First-principles data

According to HSE06, fergusonite GdNbO4 has a calculated maximum gap around the Fermi energy of 5.059 eV, a calculated energy gap between occupied and unoccupied states of 5.059 eV and a largest local magnetic moment (spin contribution) of 6.843 μB. Experimentally, it has a band gap of 4.93 eV (monoclinic fergusonite, powder, UV-vis diffuse reflectance).
At the PBEsol+DMFT level, Ni7Cu2 [P-62m] shows a largest persistent d-electron local moment in the paramagnet of 0.326 μB, an instantaneous d-shell moment (maximum over sites) of 1.040 μB and a quasiparticle mass enhancement factor m*/mb of 2.284.
At the HSE06 level, W [Pm-3n] (remark: doubtful: the average over energy may be far from the value at the Fermi level itself, and can even change the other way) shows a DOS near EF (about ±0.4 eV) of 0.256 states/eV per atom.
At the rVV10 level, a nanosheet of AuAlClBr3 [P1] (2L) (remark: doubtful) shows an EA of 4.54 eV.
At the r2SCAN level, the (10-10) surface of MgLaCu [P-62m] (19.8 Å film) shows a DOS near EF (about ±0.2 eV) of 0.936 states/eV per atom.
At the r2SCAN+rVV10 level, the (111) face of CdO [Pm-3n] (slab thickness = 3.6 Å) shows an EA of 4.12 eV.
According to HISS, the (101) face of CaV2Ga4 [I4/mmm] (slab thickness = 12.1 Å) has a calculated bandgap energy of 0.00 eV.
At the r2SCAN level, a neutral Cu antisite on the B site (site 2 of 4) in Li6CuB4O10 [P1] (42-site supercell) shows a calculated maximum gap around the Fermi energy of 2.339 eV and a calculated energy gap between occupied and unoccupied states of 0.866 eV.
According to MACE-MPA-0 (machine-learned potential), SrCa2Ga2 [P4/mbm] (remark: doubtful: it relaxed to a cell whose proportions differ from the given one's by over 8%; without LO-TO splitting) has a highest Γ-point phonon frequency of 167 1/cm.
At the rev-vdW-DF2 level, Au substituting for Rh (site 2 of 3) in Sr2MgRh4As3 [C222] (1 in 12) (remark: doubtful: it includes the strain energy of another functional's geometry) shows a substitution energy E_sub of 0.85 eV.
According to r2SCAN, Li substituting for Zr (8-fold site) in Zr3GeO8 [I-42m] (substituted fraction x = 1/6) has a length of lattice vector a of 5.103 Å, a unit-cell parameter c of 10.11 Å, an average distance from the dopant site to its 8 nearest neighbors of 2.296 Å and a relative variation of the volume per atom of -0.240 %.
At the HSE06 level, the (10-11) face of SrO [P63/mmc] (slab thickness = 14.9 Å) shows a calculated bandgap energy of 3.02 eV. Experimentally, bulk SrO (Fm-3m) has a band gap of 5.8 eV.
According to r2SCAN, Cu substituting for Sn in perovskite BaSnO3 (substituted fraction x = 1/7) has a substitution energy E_sub of 6.01 eV.
At the PBEsol level, Sc substituting for Co in C15 TiCo2 [Fd-3m] (substituted fraction x = 1/16) shows a substitution energy E_sub of 1.37 eV.
At the r2SCAN+SOC level, the (010) face of Ba2Au2Sn [Immm] (slab thickness = 12.8 Å) (remark: doubtful: it includes the strain energy of another functional's geometry) shows a surface energy of 0.48 J/m^2.
According to PET-OMat-S (machine-learned potential), Sr2AlGeAs [P21/m] has a bulk modulus B0 of 32 GPa.